Calculated properties

AuSbCl<sub>6</sub> (P-1) by HSE06 hybrid DFT => theoretical smallest direct gap 2.13 eV, theoretical band-gap energy (incl. SOC) 1.78 eV, theoretical E<sub>g</sub>^dir (with SOC) 2.03 eV
AgNiCl<sub>4</sub> (P2/m) by HSE06 hybrid DFT => theoretical smallest direct gap 1.16 eV
NpZrN<sub>2</sub>Te (P2<sub>1</sub>/m) by HSE06 hybrid DFT => theoretical smallest direct gap 1.55 eV
Ag<sub>2</sub>CdSiS<sub>4</sub> (I-42m) by GW (G0W0@r2SCAN) => theoretical smallest direct gap 2.35 eV, quasiparticle weight at the valence band maximum 0.77, CBM quasiparticle weight Z 0.81, theoretical band-gap energy (incl. SOC) 2.23 eV, theoretical E<sub>g</sub>^dir (with SOC) 2.32 eV; vs experiment: Ag2CdSiS4 (Pmn21): band gap = 2.56 eV (powder, diffuse reflectance)
RbGdS2 (R-3m) by HSE06 hybrid DFT => theoretical smallest direct gap 3.32 eV; vs experiment: RbGdS2 (R-3m): band gap = 3.86 eV (doped, band edge in photoluminescence excitation)
Y<sub>2</sub>MgS<sub>4</sub> (Pnma) by HSE06 hybrid DFT => theoretical smallest direct gap 3.51 eV, theoretical band-gap energy (incl. SOC) 3.49 eV; vs experiment: Y2MgS4 (monoclinic): band gap = 2.38 eV
K4AsBr (I41/amd) by HSE06 hybrid DFT => theoretical smallest direct gap 0.83 eV, theoretical band-gap energy (incl. SOC) 0.70 eV
Fr2B2S5 (Cmcm) by HSE06 hybrid DFT => theoretical smallest direct gap 3.55 eV, theoretical band-gap energy (incl. SOC) 3.54 eV, theoretical E<sub>g</sub>^dir (with SOC) 3.54 eV
C<sub>3</sub>H<sub>12</sub>Ag<sub>2</sub>Br<sub>2</sub>N<sub>6</sub>S<sub>3</sub> (P2/c) by HSE06 hybrid DFT => theoretical smallest direct gap 3.98 eV, theoretical band-gap energy (incl. SOC) 3.96 eV
Rb<sub>3</sub>AgSe<sub>2</sub> (R-3c) by HSE06 hybrid DFT => theoretical smallest direct gap 2.87 eV, theoretical band-gap energy (incl. SOC) 2.77 eV
LiCe(CN2)2 (P21/m) by HSE06 hybrid DFT => theoretical smallest direct gap 3.76 eV
ZrCuSiAs-type LaMnAsO by HSE06 hybrid DFT => theoretical smallest direct gap 1.77 eV; vs experiment: band gap = 1.0 eV (approximate)
Cs<sub>5</sub>CuO<sub>2</sub>Se (P4/mmm) by r2SCAN+rVV10 => theoretical smallest direct gap 0.91 eV
Na<sub>2</sub>SO<sub>4</sub>·8H<sub>2</sub>O (P-1) by HSE06 hybrid DFT => theoretical smallest direct gap 7.22 eV, theoretical band-gap energy (incl. SOC) 7.22 eV
ordered In<sub>0.75</sub>Al<sub>1.25</sub>O<sub>3</sub> (Ia-3d) by HSE06 hybrid DFT => theoretical smallest direct gap 4.29 eV, theoretical band-gap energy (incl. SOC) 4.23 eV
Sr<sub>3</sub>Al<sub>2</sub>MoO<sub>9</sub> (P-3m1) by HSE06 hybrid DFT => theoretical smallest direct gap 2.73 eV, theoretical band-gap energy (incl. SOC) 2.62 eV